Simulation summary

We ran PET-OMat-S (machine-learned potential) on Cu1 S1 [P63mc, #186] (biaxially strained by -2.4% in the (0001) plane) and found that its E(ε) − E(0) is 6.401 meV per atom and its ⟨σ∥⟩ (tension positive) is -2.324 GPa.
We ran HSE06 on GeSi3 [P-4m2] (+2.4% uniaxial strain along [100], other dimensions held) and found that its calculated smallest valence-to-conduction band gap at the same k-point is 1.004 eV.
When B1 Se1 Ti1 Zr1 [P-6m2, #187] is calculated with LAK, the average DOS within approximately ±0.2 eV of the Fermi level is 0.469 states/eV per atom.
We ran HISS on Hf1 O7 Si2 V1 [C2, #5] and found that its electron band mass is 0.72 m_e.
We ran PBEsol on S3 Se2 Te1 Zn6 [R3m, #160] and found that its lowest optical-branch frequency at the BZ center (negative for an imaginary mode) is 30.60 cm⁻¹, its directionally averaged lattice thermal conductivity κL at room temperature is 9.681 W/(m·K), its phonon thermal conductivity κph in the plane normal to c at room temperature is 11.14 W/(m·K), its κph ∥ c at room temperature is 6.766 W/(m·K) and its average lattice thermal conductivity of the isotopically pure crystal at room temperature is 10.04 W/(m·K).
We ran HSEsol on C1 Ca2 Ir1 Zn1 [P4/mmm, #123] and found that its calculated bandgap energy is 0.00 eV.
When Ge1 In4 O14 Si3 [P1, #1] is calculated with r2SCAN (remark: doubtful: the cell isn't fully relaxed), the electron band mass is 0.35 m_e.
We ran rVV10 on S2 Sn1 Te2 W1 [P3m1, #156] (remark: doubtful) and found that its average DOS within approximately ±0.2 eV of the Fermi level is 0.548 states/eV per atom.
When YHfPt4Si2 [P-6m2] is calculated with r2SCAN, the calculated density is 13.31 g cm⁻³, the mean nearest-neighbour (NN) spacing is 2.619 Å, the lattice parameter a is 4.219 Å, the c is 8.933 Å and the average distance from the Si site to its 6 nearest neighbors is 2.544 Å.
When Hf1 Ni6 Sn1 [P4/mmm, #123] is calculated with optB88-vdW, the calculated bandgap energy is 0.00 eV.
When Lu1 Mg1 Y1 [I4mm, #107] is calculated with BEEF-vdW, the ⟨vF⟩ is 2.070 10⁵ m/s.
We ran LAK on PbZn4SeTe4 [R3m] and found that its calculated bandgap energy is 0.67 eV.
We ran r2SCAN+D4 on Ag1 Bi1 O2 [C2/m, #12] and found that its heat of formation is -0.84 eV per atom.
We ran HSE06 on B6 Ta2 Ti1 [P6/mmm, #191] and found that its calculated bandgap energy is 0.00 eV.
We ran HSE06 on Al2 Ge2 O7 [C2/m, #12] and found that its calculated smallest valence-to-conduction band gap at the same k-point is 5.786 eV.
When CH4 [C2/c, #15] (under an applied pressure of 6 GPa) is calculated with HSE06+BSE, the exciton binding energy (lowest direct state) is 1.150 eV, the optical gap (lowest bright exciton) is 8.740 eV and the n_BSE(589 nm) is 1.694.
We ran PET-MAD-S 1.6 (machine-learned potential) on Ag2 Ba1 Mg2 [I4/mmm, #139] and found that its c44 is 19.94 GPa, its polycrystalline Poisson's ratio ν (Hill average) is 0.332, its speed of sound (longitudinal, polycrystalline) is 3.483 km/s, its transverse wave speed cT in a polycrystalline solid is 1.747 km/s and its ΘD (elastic) is 195.8 K.
When K1 La1 S2 [R-3m, #166] (under uniaxial strain of -3% in the [1-100] direction) is calculated with SOGGA, the calculated bandgap energy is 2.37 eV. When K1 La1 S2 (R-3m) is measured, the band gap is 3.82 eV (doped, band edge in photoluminescence excitation).
We ran HSE06 on Sn2SSe2Te [P3m1] and found that its average DOS within approximately ±0.2 eV of the Fermi level is 0.131 states/eV per atom.
When Ag1 F6 Pb1 Rb1 [P312, #149] is calculated with HSE06, the bulk modulus B is 19 GPa.
When P3 W2 [P-6m2, #187] is calculated with PBEsol (remark: without LO-TO splitting), the highest phonon wavenumber at q = 0 (without LO–TO splitting) is 549 cm⁻¹.
When Mg1 O4 Zn3 [Pm, #6] is calculated with MACE-MPA-0 (machine-learned potential), the average volume per atom is 12.3 Å³/atom.
We ran PBEsol on Ba1 Ca1 O6 Ru1 Sr1 [I-4, #82] and found that its net magnetization is 0.20 μB/atom.
When Au1 Ca2 Pt1 [P4/mmm, #123] is calculated with TM, the average volume per atom is 21.9 Å³/atom.